Calculations on a Ga_{Ge} center in trigonal Al3ZnSc3Ge2 [P31m, trigonal] (1 in 6) with DFT-r2SCAN yield a lattice constant a of 6.796 Å, a lattice constant c of 3.958 Å, a mean distance from the doped site to its 9 nearest neighbours of 2.774 Å and a change in volume per atom of 0.223 %. Calculations on tetragonal CuBa2TeO6 [I4/mmm, tetragonal] with TM yield a theoretical gap between filled and empty levels of 0.071 eV. Calculations on a Va_{O}^{0} center (3-fold site) in rhombohedral NbBiBa2O6 [R3, rhombohedral] (30-atom cell) with DD-RSH-CAM yield a theoretical widest gap near the Fermi level of 3.132 eV and a theoretical gap between filled and empty levels of 3.132 eV. In the lab, NbBiBa2O6 (double perovskite, R-3) shows a band gap of 2.8 eV (film, 300 K, UV-vis-NIR absorption). Calculations on rhombohedral HfBaS3(10-10) surface [R-3c, rhombohedral] (6.1 Å film) with DFT-PBEsol yield a theoretical band gap of 1.73 eV. Calculations on a Co_{Ge} center in alpha-PbO2-type GeO2 (1 in 8) with DFT-HSE06 (remark: doubtful: the run may have ended in a false, metastable or unconverged electronic or spin state) yield a theoretical widest gap near the Fermi level of 1.238 eV, a theoretical gap between filled and empty levels of 0.911 eV, a net spin moment of the cell of 3 μB and a largest spin moment on one atom of 2.572 μB. Experiment gives undoped GeO2 (rutile, P42/mnm) a band gap of 4.68 eV (10 K, optical absorption). With DFT-r2SCAN, we obtain for a Se_{O} center in tetragonal Bi2O2Te [I4/mmm, tetragonal] (1 in 10) a lattice constant a of 4.095 Å, a lattice constant c of 13.02 Å, a mean distance from the doped site to its 4 nearest neighbours of 2.787 Å and a change in volume per atom of 7.341 %. Calculations on orthorhombic Pd2Ge3(001) surface [Pnma, orthorhombic] (12.6 Å film) with DFT-HSE06 yield a work function of 4.56 eV. Calculations on a (001) film of TaPd2 (about 12 Å thick, with Pt for the outermost Pd) with DFT-r2SCAN yield a work function of 5.50 eV. Calculations on orthorhombic Zn4Cu4Rh4Zr3Hf [I222, orthorhombic] with DFT-r2SCAN yield a theoretical band gap of 0.00 eV. Calculations on orthorhombic InAg2(010) surface [Pnma, orthorhombic] (6.3 Å film) with r2SCAN+SOC (remark: doubtful: it includes the strain energy of another functional's geometry) yield a surface energy of 0.83 J/m2. With DFT-r2SCAN, we obtain for a P_{N} center (site 2 of 3) in tetragonal Ti8N4O [P-4m2, tetragonal] (1 in 8) a substitution energy of 3.66 eV. Calculations on a Ga_{Cu}^{0} center in monoclinic Ga2CuInO4 [C2/m, monoclinic] (32-atom cell) with DFT-PBEsol yield a density of states within about 0.4 eV of the Fermi level of 0.149 states/eV per atom. With HSEsol, we obtain for tetragonal CuPdHf [I4mm, tetragonal] a theoretical band gap of 0.00 eV. Calculations on triclinic Zn4Pt4Mg5 [P-1, triclinic] with DFT-PBEsol yield a density of states within about 0.4 eV of the Fermi level of 0.294 states/eV per atom. Calculations on monoclinic CuMn4O8(100) surface [C2/m, monoclinic] (3.8 Å film) with DFT-r2SCAN yield a work function of 5.69 eV. With HSE03, we obtain for orthorhombic Al2Ti [Cmmm, orthorhombic] a density of states within about 0.4 eV of the Fermi level of 0.377 states/eV per atom. Calculations on Cd4ZnSeTe4 [Cm] with DFT-PBEsol yield a formation energy of -0.42 eV/atom. Calculations on orthorhombic ThCaBr6 [Pmma, orthorhombic] with RS-DDH yield a theoretical widest gap near the Fermi level of 3.910 eV and a theoretical gap between filled and empty levels of 3.910 eV. With DFT-r2SCAN, we obtain for Sb substituting for Si (site 2 of 4) in TiNi3Si8 [C2/m] (1 in 24) a density of states within about 0.4 eV of the Fermi level of 0.391 states/eV per atom. Calculations on Mn substituting for Ni in NiGa5 [I4/mcm] (1 in 4) with DFT-r2SCAN (remark: doubtful) yield a density of states within about 0.4 eV of the Fermi level of 0.362 states/eV per atom. Calculations on a Rb_{Sr} center in monoclinic SrGe2O5 [C2/c, monoclinic] (1 in 4) with DFT-HSE06 yield a theoretical gap between filled and empty levels of 2.099 eV, a net spin moment of the cell of 1 μB and a largest spin moment on one atom of 0.789 μB. With TASK, we obtain for monoclinic Ge7Si5 [Pm, monoclinic] a theoretical widest gap near the Fermi level of 1.061 eV and a theoretical gap between filled and empty levels of 1.061 eV. With DFT (LDA), we obtain for cubic Ca2NH(001) surface [Fd-3m, cubic] (12.5 Å film) an electron affinity of 1.94 eV. With DFT-r2SCAN, we obtain for orthorhombic Al3Ru6Nb2Ti(001) surface [Immm, orthorhombic] (19.4 Å film) a surface energy of 2.66 J/m2. With EAM (force field), we obtain for monoclinic Al9TaTi2 [C2/m, monoclinic] a shear modulus (Hill average) of 20.36 GPa, a Young's modulus (Hill average) of 56.19 GPa, a Poisson's ratio (Hill average) of 0.380, a longitudinal speed of sound in a polycrystal of 4.957 km/s, a transverse speed of sound in a polycrystal of 2.179 km/s and an elastic Debye temperature of 286.1 K. With r2SCAN+SOC, we obtain for tetragonal TaCrC2 [P4/mmm, tetragonal] a density of states within about 0.2 eV of the Fermi level of 0.240 states/eV per atom, a largest spin moment on one atom of 2.534 μB and a largest orbital moment on one atom, in size of 0.004 μB. With r2SCAN+rVV10, we obtain for a Va_{C}^{0} center in rhombohedral CrTiC [R3m, rhombohedral] (36-atom cell, from the pure elements) a formation energy of 2.02 eV. With DFT-HSE06, we obtain for orthorhombic SnBa3Te4 [Pmm2, orthorhombic] a volume of 41.7 Å³/atom. With PET-OMAD-S (machine-learned potential), we obtain for Pb8Te7Se [Fmm2] a volume of 33.3 Å³/atom. With PET-OMAD-S (machine-learned potential), we obtain for monoclinic YLa5As6 [C2/m, monoclinic] a lowest optical phonon at the zone centre (negative if imaginary) of 65.69 cm⁻¹. With DFT-r2SCAN, we obtain for monoclinic Zn6S2SeTe3 [Cm, monoclinic] a lattice constant a of 15.22 Å, a lattice constant b of 4.104 Å and a lattice constant c of 9.770 Å. Calculations on a (0001)-cut slab of CoMn3 (about 8 Å thick, with Ir for the outermost Co) with DFT-PBEsol yield a density of states within about 0.2 eV of the Fermi level of 1.152 states/eV per atom.